Computed values

* tetragonal AlPt3 (space group #127): rMS-RPBEl density of electronic states g(E) within roughly 0.4 eV on either side of the Fermi level 0.520 states/eV per atom
* CuPt2SrSi2, (10-10) surface slab, thickness t ≈ 11 Å (ordered-cell indices), Pd substitution at the outermost Pt sites: SG4 (remark: doubtful) density of electronic states g(E) within roughly 0.2 eV on either side of the Fermi level 0.360 states/eV per atom
* Y8PtGe3Te4 (space group R-3m), La substituting for Y (next to 3 Ge and 3 Te), 1 in 16: PBEsol density of electronic states g(E) within roughly 0.4 eV on either side of the Fermi level 0.426 states/eV per atom
* SnPdSe3 (space group #12): PBEsol+SOC calculated max. energy gap near EF 0.518 eV, calculated E_LUMO − E_HOMO 0.518 eV
* LaN2 (space group #139): PBEsol density of electronic states g(E) within roughly 0.4 eV on either side of the Fermi level 0.579 states/eV per atom
* NbTa4TiGe3 (space group #146): HSE06 density of electronic states g(E) within roughly 0.4 eV on either side of the Fermi level 0.379 states/eV per atom
* Bi3La7N2 (space group #65): r2SCAN density of electronic states g(E) within roughly 0.4 eV on either side of the Fermi level 0.779 states/eV per atom
* SnGe3Si12 (space group #8): optB86b-vdW calculated E_LUMO − E_HOMO 0.000 eV
* NaGeP (space group #186): HSE06 calculated max. energy gap near EF 1.130 eV, calculated E_LUMO − E_HOMO 1.130 eV
* SnPb3Se2Te2 (space group #99), Li(Sn) defect, on 1 of 4 sublattice sites: r2SCAN+SOC (remark: doubtful: it includes the strain energy of another functional's geometry) substitution energy E_sub -1.1 eV
* AlFe2 (space group #164): PBEsol+SOC net magnetization 1.4 μB/atom
* Hf2N2Se (space group #164): r2SCAN crystallographic density Dx 10.29 g/cm³, mean distance to the closest neighbouring atom 2.283 Å, average distance between Hf and its 4 nearest neighbours 2.136 Å
* WAg2O4 (space group #58), Zn(Ag) defect (site 3 of 4), on 1 of 16 sublattice sites: PBEsol calculated max. energy gap near EF 1.055 eV, calculated E_LUMO − E_HOMO 0.000 eV; vs experimental value: undoped WAg2O4 (Fd-3m): band gap 3.21 eV (powder, diffuse reflectance)
* WOBr2I2 (space group C2/m): rVV10 density of electronic states g(E) within roughly 0.4 eV on either side of the Fermi level 0.310 states/eV per atom, isotropic shear modulus μ (Hill approximation) 17.55 GPa, Hill-averaged Young's modulus 44.38 GPa, Poisson's ratio νH in the Hill approximation 0.264
* CuLa3 (space group #62), Lu(La) defect (15-fold site), on 1 of 24 sublattice sites: BEEF-vdW density of electronic states g(E) within roughly 0.4 eV on either side of the Fermi level 1.392 states/eV per atom
* Ca2Sn2AsP (space group P4mm): OFR2 density of electronic states g(E) within roughly 0.2 eV on either side of the Fermi level 0.241 states/eV per atom